Calculated properties

## Sr₂Cu₃O₄I₂ (space group I4/mmm, no. 139)
DFT-PBEsol results
formation energy from the elements: -1.40 eV atom⁻¹

## Hf₂Zr₃N₅ (space group R3̄m, no. 166)
DFT-PBE results
formation energy from the elements: -1.71 eV atom⁻¹

## In₄Te₂SeS (space group P3m1, no. 156)
PBEsol+D3 results
formation energy from the elements: -0.40 eV atom⁻¹

## NbWS₄ (space group P6̄m2, no. 187)
optB88-vdW results
formation energy from the elements: -1.14 eV atom⁻¹

## LiYInP₂ (space group Pmmm, no. 47)
DFT-PBEsol results
formation energy from the elements: -0.69 eV atom⁻¹

## zinc blende gallium nitride (space group F4̄3m, no. 216)
DFT-PBEsol results
formation energy from the elements: -0.58 eV atom⁻¹
measured: GaN (P63mc): formation enthalpy = -100 kJ/mol, or -0.54 eV/atom

## Co2PtNiP2 (space group P-62m)
SevenNet-l3i5 (machine-learned potential) results
formation energy from the elements: -0.38 eV atom⁻¹

## In₆O (space group R3̄m, no. 166)
DFT-r2SCAN results
formation energy from the elements: -0.25 eV atom⁻¹

## L12 YTl₃
PET-OMAD-S (machine-learned potential) results
formation energy from the elements: -0.32 eV atom⁻¹

## GePb7C7Sn (space group P3m1)
DFT-PBEsol results
formation energy from the elements: 1.31 eV atom⁻¹

## Zr₂CN (space group C2/c, no. 15)
SevenNet-l3i5 (machine-learned potential) results
formation energy from the elements: -1.34 eV atom⁻¹

## LiBiHf₂O₆ (space group P4/mmm, no. 123)
SevenNet-l3i5 (machine-learned potential) results
formation energy from the elements: -2.55 eV atom⁻¹